Computed values

r²SCAN gives CsBaBr3 (space group Pnma) an energy of formation of -2.33 eV/atom. DFT-LDA gives PCl5 (space group P-43m) (compare: elements) a calculated band gap in LDA of 2.69 eV. r²SCAN gives LaMoO4Br (space group P-1) a volume of 19.9 Å³/atom. r²SCAN gives CaFe4As2 (space group P42/mnm) a largest atomic moment of 2.85 μB, a magnetisation of 1.19 T, a size of the spin polarisation at Fermi level of 34 % and a lead of parallel spins over the best other order of 26 meV per magnetic atom. r²SCAN predicts that Li7Ir6In3 (space group R-3m) has an energy of formation of -0.16 eV/atom. PET-MAD, harmonic (on a structure that the potential relaxed and DFT didn't) gives Zr5Sb4 (space group P63/mcm) a lowest optical phonon at Γ (negative if imaginary) by a learned potential of 61 cm⁻¹, a highest phonon at Γ without the LO shift by a learned potential of 246 cm⁻¹, a lowest phonon among the waves that double the cell (negative if imaginary) by a learned potential of 44 cm⁻¹, a most imaginary phonon (negative, or 0 if there is none) by a learned potential of 0 cm⁻¹, a top of the phonon spectrum by a learned potential of 246 cm⁻¹ and a mean phonon frequency by a learned potential of 133 cm⁻¹. r²SCAN gives Eu2PBr (space group R-3m) a shear modulus of 24.9 GPa and a Young's modulus of 60 GPa. r2SCAN+rVV10 gives AgV2Se4 (space group I41/amd) an energy of formation of -0.70 eV/atom. r²SCAN gives RbY(SeO3)Cl2 (space group P-1) a net moment of 0.00 μB/atom. HSE gives scheelite-type SrCrO4 a calculated least direct gap of 3.93 eV. r2SCAN+rVV10 predicts that LiLu2PS2 (space group P-3m1) has a density of 6.33 g/cm³, an energy above competing phases of 11 meV/atom and a cohesive energy of 5.41 eV/atom. GGA-PBE gives K4HgP2 (space group R-3m) a volume of 36.6 Å³/atom. In experiments on it, the volume is 35.78 Å³/atom (diffraction). r²SCAN gives YbScAs (space group I4/mmm) a volume of 22.9 Å³/atom. HSE gives KHgF3 (space group Pm-3m) a calculated band gap of 2.27 eV. r2SCAN+rVV10 gives CaNi(CN)2 (space group P3m1) a volume of 13.0 Å³/atom. r2SCAN+rVV10 predicts that KCu2Se2 (space group I4/mmm) has a volume of 20.9 Å³/atom. Experiment gives KCu2Se2 (Fmmm) a volume of 21.91 Å³/atom (diffraction). r²SCAN gives Zr2FeSb2 (space group Pmc21) a volume of 21.6 Å³/atom. r²SCAN gives Mg13TlPb5 (space group Pmmm) a volume of 25.8 Å³/atom. r2SCAN+rVV10 predicts that CsHgOBr (space group Pnma) has a volume of 28.1 Å³/atom. GGA-PBE predicts that BaLu2F8 (space group C2/m) has a density of 6.87 g/cm³, an energy above competing phases of -6 meV/atom and a cohesive energy of 5.78 eV/atom. GGA-PBEsol gives Lu5Re2O12 (space group C2/m) a calculated band gap of 0.00 eV. r²SCAN gives LiAgS (space group Cmme) a volume of 19.0 Å³/atom. r2SCAN+U predicts that Ni2CrF6 (space group P42/mnm) has a largest altermagnetic splitting of 0.10 eV, a mean altermagnetic splitting of 0.038 eV and a lead of the best altermagnetic order over the best other of 2.6 meV per magnetic atom. r²SCAN gives Cd3V2O8 (space group P-1) an energy of formation of -2.03 eV/atom. the learned potential PET-MAD, at its own relaxed structure and not DFT's predicts that Rb4Au3F13 (space group P4/m) has a volume in a learned potential, at its own relaxed structure of 18.66 Å³ per atom, a formation energy in a learned potential, at its own relaxed structures of -1.944 eV per atom and an energy above rivals in a learned potential, at its own relaxed structures of 104 meV per atom. r²SCAN predicts that Li5La2Ni2N4 (space group I4/mmm) has a calculated band gap of 0.00 eV. r2SCAN+U gives KMn2F7 (space group Cmce) a largest atomic moment of 3.16 μB, a magnetisation of 0.00 T and a lead of parallel spins over the best other order of -1 meV per magnetic atom. r²SCAN predicts that TiVGaC (space group P-3m1) has a net moment of 0.00 μB/atom. r2SCAN+rVV10 predicts that RbSnAs (space group P63mc) has an energy of formation of -0.49 eV/atom. GGA-PBE predicts that BaF (space group Fm-3m) has a largest atomic moment of 0.13 μB, a magnetisation of 0.16 T, a size of the spin polarisation at Fermi level of 40 % and a lead of parallel spins over the best other order of 38.8 meV per magnetic atom. r²SCAN gives Ni2RhBe3 (space group P4/mmm) an energy of formation of -0.52 eV/atom. GGA-PBE predicts that LiVCl3 (space group P-3m1) has a density of 1.72 g/cm³, an energy above competing phases of 349 meV/atom and a cohesive energy of 3.39 eV/atom.